{"compound": "LaCu3O4", "space_group": "Pm-3n", "method": "PBEsol+D3(BJ)+U", "DOS within ~0.4 eV of EF [states/eV per atom]": 0.380}
{"compound": "Al7N5P2", "space_group": "I-4m2", "method": "vdW-DF2", "DOS within ~0.4 eV of EF [states/eV per atom]": 0.066}
{"compound": "Ta2Nb2MoP5", "space_group": "P-6m2", "system": "P-6m2 order with 20% unlike pairs", "method": "DFT-PBEsol", "DOS within ~0.4 eV of EF [states/eV per atom]": 0.298, "energy per atom referenced to the P-6m2-ordered phase with 13% unlike pairs [meV per atom]": -3.446}
{"compound": "Sr2LaMn2O7", "space_group": "I4mm", "system": "ferromagnetic (110) planes stacked antiferromagnetically", "method": "SOGGA11", "DOS within ~0.4 eV of EF [states/eV per atom]": 0.161, "largest local spin magnetic moment μ_spin [Bohr magnetons]": 3.045, "observed": "Sr2LaMn2O7 (bilayer Ruddlesden-Popper, tetragonal, type-A AFM, I4/mmm): ordered moment 2.63 μB (for Mn, 20 K, single crystal neutron diffraction)"}
{"compound": "Ru3Pd3Al5Sn", "space_group": "Cmm2", "method": "DFT-PBEsol", "DOS within ~0.4 eV of EF [states/eV per atom]": 0.255}
{"compound": "Sn6Ge7Pb3", "space_group": "Pm", "system": "external pressure of 2 GPa", "method": "TASK", "DOS within ~0.4 eV of EF [states/eV per atom]": 0.126}
{"compound": "IrNi3Cu2", "space_group": "P-3m1", "method": "DFT (r2SCAN)", "DOS within ~0.4 eV of EF [states/eV per atom]": 0.969, "spin polarization ratio near the Fermi energy [%]": -48.45, "G_Hill [GPa]": 83.90, "isotropic Young's modulus in the Voigt–Reuss–Hill (VRH) scheme [GPa]": 222.2, "elastic stiffness c11 [GPa]": 359.4, "elastic stiffness c12 [GPa]": 155.8}
{"compound": "RhCo3Ni2Cu6", "space_group": "I4/mmm", "method": "HISS", "DOS within ~0.4 eV of EF [states/eV per atom]": 0.197, "spin polarization ratio near the Fermi energy [%]": 4.03, "largest local spin magnetic moment μ_spin [Bohr magnetons]": 2.623}
{"compound": "TiNbSi4", "space_group": "C2/m", "system": "ε_biax = +3% in the (001) plane", "method": "BLYP", "DOS within ~0.4 eV of EF [states/eV per atom]": 0.448}
{"compound": "TaSn2Pt2S10", "space_group": "C2/m", "method": "r2SCAN+D3(BJ)", "DOS within ~0.4 eV of EF [states/eV per atom]": 0.266}
{"compound": "Au2ZnGa3", "space_group": "P4_2/mcm", "method": "DFT (r2SCAN)", "DOS within ~0.4 eV of EF [states/eV per atom]": 0.342}
{"compound": "ordered NbSe0.75S1.25", "space_group": "P3m1", "method": "DFT (LDA)", "DOS within ~0.4 eV of EF [states/eV per atom]": 0.554}
{"compound": "AgMoP2S6", "space_group": "P2/c", "method": "rSCAN", "DOS within ~0.4 eV of EF [states/eV per atom]": 0.178}
{"compound": "RuGe2", "space_group": "I4/mcm", "method": "DFT (r2SCAN)", "DOS within ~0.4 eV of EF [states/eV per atom]": 0.491, "G_Hill [GPa]": 79.25, "isotropic Young's modulus in the Voigt–Reuss–Hill (VRH) scheme [GPa]": 205.4, "elastic stiffness c11 [GPa]": 291.4, "elastic stiffness c12 [GPa]": 108.6, "elastic stiffness c13 [GPa]": 103.5}
{"compound": "CoIrPt4Al8", "space_group": "C2/m", "system": "-2.4% biaxial strain in the (010) plane, other dimensions held", "method": "DFT (r2SCAN)", "DOS within ~0.4 eV of EF [states/eV per atom]": 0.160, "strain energy [meV per atom]": 24.09, "mean in-plane normal stress in the tension-positive convention [GPa]": -11.49}
{"compound": "Sc6Bi2SbTe3", "space_group": "C2/m", "method": "HSE03", "DOS within ~0.4 eV of EF [states/eV per atom]": 0.488}
{"compound": "Ni2AuCuIn8", "space_group": "P422", "system": "shear strain of +1.5% between the [001] and [110] directions", "method": "DFT (LDA)", "DOS within ~0.4 eV of EF [states/eV per atom]": 0.428}
{"compound": "NiTeO", "space_group": "P4/nmm", "method": "HSE12s", "DOS within ~0.4 eV of EF [states/eV per atom]": 0.328}
{"compound": "MnCoSn", "space_group": "Cmcm", "method": "DFT-PBEsol", "DOS within ~0.4 eV of EF [states/eV per atom]": 0.830, "spin polarization ratio near the Fermi energy [%]": -16.01, "largest local spin magnetic moment μ_spin [Bohr magnetons]": 2.958}
{"compound": "SiSeS", "space_group": "P4/mbm", "method": "HISS+SOC", "DOS within ~0.4 eV of EF [states/eV per atom]": 0.077}
{"compound": "La3Rh2ZnGa2", "space_group": "Imm2", "method": "DFT-PBEsol", "DOS within ~0.4 eV of EF [states/eV per atom]": 0.774, "ΔE vs. Amm2 order [meV per atom]": 0.459}
{"compound": "V9Nb2", "space_group": "C2/m", "system": "at 9 GPa", "method": "SCAN", "DOS within ~0.4 eV of EF [states/eV per atom]": 1.480}
{"compound": "ordered SnS1.2Te0.8", "space_group": "P3m1", "system": "ε_biax = -0.8% in the (0001) plane", "method": "rev-vdW-DF2", "DOS within ~0.4 eV of EF [states/eV per atom]": 0.422, "mean in-plane normal stress in the tension-positive convention [GPa]": -0.752}
{"compound": "CrV2CN2", "space_group": "Fmmm", "system": "ε_biax = +0.5% in the (001) plane", "method": "hybrid DFT (HSE06)", "DOS within ~0.4 eV of EF [states/eV per atom]": 0.207, "spin polarization ratio near the Fermi energy [%]": 10.49, "largest local spin magnetic moment μ_spin [Bohr magnetons]": 2.106}